Calculated properties

We ran r²SCAN+rVV10 on TlYSe2 (space group R-3m, No. 166) and found that its atomic volume is 29 A^3/atom.
We ran r²SCAN+rVV10 on rock-salt gallium telluride (space group Fm-3m, No. 225) and found that its atomic volume is 25 A^3/atom. When GaTe (C2/m) is measured, the volume is 29.94 Å³/atom (diffraction).
When C2Cl4F2 (space group Pnma) is calculated with r²SCAN+D4, the atomic volume is 21 A^3/atom.
We ran DFT (r2SCAN) on Gd2Ru2O7 (space group Fd-3m) and found that its atomic volume is 12 A^3/atom.
We ran DFT (r2SCAN) on Sc2CoGe2 (space group P4/mbm, No. 127) and found that its atomic volume is 17 A^3/atom.
When K2CaP2O6 (space group R-3m, No. 166) is calculated with DFT (r2SCAN), the atomic volume is 15 A^3/atom.
When CuAu-ordered Ga2AsP (space group P-4m2) is calculated with DFT (r2SCAN), the atomic volume is 21 A^3/atom.
We ran DFT (r2SCAN) on Ge3Te4 (space group R-3m) and found that its atomic volume is 28 A^3/atom.
When VMo2O6 (space group P42/mnm, No. 136) is calculated with DFT (r2SCAN), the atomic volume is 11 A^3/atom.
We ran DFT (r2SCAN) on Hf6N (space group P-31m, No. 162) and found that its atomic volume is 20 A^3/atom.
When MgGaF5 (space group C2/c, No. 15) is calculated with r²SCAN0, the atomic volume is 12 A^3/atom.
When Na2Ni3O5 (space group P-1, No. 2) is calculated with r²SCAN+U, the atomic volume is 10 A^3/atom.